* MgBeH4 (I-4): DFT (r2SCAN) volume per atom 11.1 Å³ per atom
* ZrLi₂Se₃ (P6₃/mcm, No. 193): DFT (PBE) volume per atom 21.1 Å³ per atom
* Fe₃CaO₄ (P4₂/mmc, No. 131): DFT (PBE) calculated density 5.19 g/cm^3, formation energy with respect to competing phases 106 meV/atom, cohesive energy per atom 5.12 eV atom⁻¹, total density of states (TDOS) at EF 0.34 per eV per atom
* NbCr₃Ag₂S₈ (C2, No. 5): DFT (r2SCAN) calculated density 4.43 g/cm^3, formation energy with respect to competing phases 12 meV/atom, cohesive energy per atom 4.17 eV atom⁻¹
* ZrVW (P-4m2): DFT (PBE) ΔEf -0.07 eV atom⁻¹
* NbTeBr₃ (P2/c, No. 13): DD-r2SCANH with spin-orbit coupling DD-r2SCANH minimum direct gap minus fundamental gap 0.12 eV
* Si₂CN₄ (Aea2, No. 41): DFT (r2SCAN) calculated density 2.23 g/cm^3, formation energy with respect to competing phases 85 meV/atom, cohesive energy per atom 5.93 eV atom⁻¹
* Hf₅Si₃N (P6₃/mcm, No. 193): DFT (r2SCAN) magnetization M 0.00 μ_B/atom
* Pt2ZrS6 (P-31m): HSE06+D3 calculated direct band gap 1.93 eV, calculated density 6.30 g/cm^3, formation energy with respect to competing phases 146 meV/atom
* CrRb₂P₂ (C2/m, No. 12): r2SCAN+rVV10 calculated density 3.25 g/cm^3, formation energy with respect to competing phases 25 meV/atom, cohesive energy per atom 2.97 eV atom⁻¹
* CuSrN (I4/mmm, No. 139): hybrid DFT (HSE06) ΔEf -0.42 eV atom⁻¹
* BeOsCoV (F-43m, No. 216): DFT (r2SCAN) magnetization M 0.00 μ_B/atom
* RhZn (Pm-3m): r2SCAN+rVV10 calculated density 10.62 g/cm^3, formation energy with respect to competing phases -41 meV/atom, cohesive energy per atom 4.19 eV atom⁻¹, total density of states (TDOS) at EF 0.46 per eV per atom
* AuBeF₄ (I4/mcm, No. 140): r2SCAN+rVV10 ΔEf -2.10 eV atom⁻¹
* CrMo3F12 (R-3): DFT (PBE) volume per atom 14.9 Å³ per atom
* Au₂RbCs (Amm2, No. 38): DFT (r2SCAN) calculated density 6.66 g/cm^3, formation energy with respect to competing phases 3 meV/atom, cohesive energy per atom 2.41 eV atom⁻¹
* Be₂CuBS₄ (Pmn2₁, No. 31): DFT (r2SCAN) calculated density 3.21 g/cm^3, formation energy with respect to competing phases 5 meV/atom, cohesive energy per atom 4.52 eV atom⁻¹
* cesium silver bismuth iodide (P-3m1, No. 164): hybrid DFT (HSE06) calculated electronic band gap 2.72 eV
* rhenium pentafluoride (I4/m, No. 87): r2SCAN+rVV10 maximum on-site magnetic moment 0.84 Bohr magnetons, μ_0M_s 0.00 T, E(lowest non-FM order) − E(FM) -70 meV per magnetic atom
* nickel trifluoride (C2/c, No. 15): hybrid DFT (HSE06) bandgap calculated with the HSE06 hybrid functional 1.78 eV
* Rh₂EuB₂ (I4/mmm, No. 139): DFT (PBE) ΔEf -0.58 eV atom⁻¹
* BaSmFe2O5 (P4/mmm): r2SCAN+U (remark: 4f moments left out) magnetization M 0.00 μ_B/atom
* NiTm₃Ge₄ (Cc, No. 9): DFT (PBE) (remark: 4f levels left out) calculated electronic band gap 0.00 eV
* Th5C3H4 (Immm): DFT (r2SCAN) elastic shear modulus 66 GPa, Young's modulus (Y) 166 GPa
* titanium nitride (P6₃/mmc, No. 194): DFT (r2SCAN) magnetization M 0.00 μ_B/atom
* sulfur dibromide (I4₁md, No. 109): r2SCAN+rVV10 ΔEf 0.09 eV atom⁻¹
* Sc₃LuO₆ (C2/c, No. 15): DFT (PBE) calculated electronic band gap 3.90 eV
* YNi2Si2 (I4/mmm): DFT (r2SCAN) elastic shear modulus 78.4 GPa, Young's modulus (Y) 199 GPa
* AlSbF₆ (R-3, No. 148): r2SCAN+rVV10 magnetization M 0.00 μ_B/atom
* MnVO4 (I41md), element: V: PBEsol+U+V (U and V by linear response) PBEsol+U+V max. site moment 2.80 Bohr magnetons
* phosphorus oxynitride (C2/m, No. 12): r2SCAN+rVV10 ΔEf -1.28 eV atom⁻¹; vs lab value: PON (alloy, I-42d): formation enthalpy -371.7 kJ/mol (298 K, high-temperature solution calorimetry in sodium molybdate melt)
* KBaHgBi (Pbcm): DFT (r2SCAN) volume per atom 38.0 Å³ per atom